{"compound": "Sc6ZnIn3", "space_group": "P2_1/m", "method": "DFT-r2SCAN", "volume [Å³/atom]": 22.0}
{"compound": "NaAgSnCl4", "space_group": "Imma", "method": "r2SCAN+rVV10", "volume [Å³/atom]": 26.6}
{"compound": "Li4FeCr3O8", "space_group": "C2/m", "method": "r2SCAN+U", "volume [Å³/atom]": 8.8}
{"compound": "GeAs2Te4", "space_group": "Pnma", "method": "r2SCAN+rVV10", "volume [Å³/atom]": 29.2}
{"compound": "Sc4Ag2GaAl", "space_group": "R-3m", "method": "DFT-r2SCAN", "volume [Å³/atom]": 19.7}
{"compound": "AsF3", "space_group": "Pna21", "method": "r2SCAN+rVV10", "volume [Å³/atom]": 15.0}
{"compound": "Cu2ZnO3", "space_group": "Pmmn", "method": "r2SCAN+U", "volume [Å³/atom]": 10.2}
{"compound": "MgZn", "space_group": "Pmma", "method": "DFT-r2SCAN", "volume [Å³/atom]": 17.3}
{"compound": "La2Au3ZnSn4", "space_group": "P-4m2", "method": "DFT-r2SCAN", "volume [Å³/atom]": 24.1}
{"compound": "AcH2F", "space_group": "P6_3/mmc", "method": "DFT-r2SCAN", "volume [Å³/atom]": 14.8}
{"compound": "Ba6RhN2I3", "space_group": "C2/m", "method": "r2SCAN+rVV10", "volume [Å³/atom]": 32.9}
{"compound": "Fe2CoGaN", "space_group": "P4/mmm", "method": "DFT-r2SCAN", "volume [Å³/atom]": 10.8}
{"compound": "C14 HfOs2", "method": "DFT-r2SCAN", "volume [Å³/atom]": 16.5}
{"compound": "BaAuH2", "space_group": "P2_1/c", "method": "DFT-r2SCAN", "volume [Å³/atom]": 18.6}
{"compound": "YSc2As", "space_group": "Cmcm", "method": "DFT-r2SCAN", "volume [Å³/atom]": 23.4}
{"compound": "Fe6RhPt5", "space_group": "Immm", "method": "DFT-r2SCAN", "volume [Å³/atom]": 13.8}
{"compound": "AgIrBr2F4", "space_group": "P-1", "method": "DFT-r2SCAN", "volume [Å³/atom]": 18.2}
{"compound": "ZrCrSi", "space_group": "P4/nmm", "method": "DFT-r2SCAN", "volume [Å³/atom]": 16.6}
{"compound": "CeNiNpS4", "space_group": "P2_1/m", "method": "DFT-r2SCAN", "volume [Å³/atom]": 20.4}
{"compound": "NbFe5Al4", "space_group": "P4/mmm", "method": "DFT-r2SCAN", "volume [Å³/atom]": 12.9}
{"compound": "C11H11BrO2", "space_group": "P-1", "method": "r2SCAN+rVV10", "volume [Å³/atom]": 9.9}
{"compound": "AgCrI4", "space_group": "C2/m", "method": "r2SCAN+U+rVV10", "volume [Å³/atom]": 32.4}
{"compound": "V3W3Mo2", "space_group": "Immm", "method": "DFT-r2SCAN", "volume [Å³/atom]": 14.7}
{"compound": "Ca3Ga2Sb4", "space_group": "Pnnm", "method": "r2SCAN+rVV10", "volume [Å³/atom]": 28.7}
{"compound": "Ca2NbN3", "space_group": "C2/c", "method": "DFT-r2SCAN", "volume [Å³/atom]": 13.7}
{"compound": "HfTi5Rh6", "space_group": "Immm", "method": "DFT-r2SCAN", "volume [Å³/atom]": 15.1}
{"compound": "LiTaSe3", "space_group": "C2", "method": "DFT-r2SCAN", "volume [Å³/atom]": 23.5}
{"compound": "LuCmSe3", "space_group": "Cmcm", "method": "r2SCAN+rVV10", "volume [Å³/atom]": 25.3}
{"compound": "Hg3FeO2F6", "space_group": "R-3m", "method": "r2SCAN+U+rVV10", "volume [Å³/atom]": 13.6}
{"compound": "Tl2MnI2Br2", "space_group": "C2/m", "method": "r2SCAN+U+rVV10", "volume [Å³/atom]": 34.8}
{"compound": "Li2AgBrCl2", "space_group": "Cmc21", "method": "DFT-r2SCAN", "volume [Å³/atom]": 23.5}
{"compound": "silver fluoride", "space_group": "P2_1/m", "method": "DFT-r2SCAN", "volume [Å³/atom]": 14.3, "lab value": "AgF (Fm-3m): volume 14.89 Å³/atom (diffraction)"}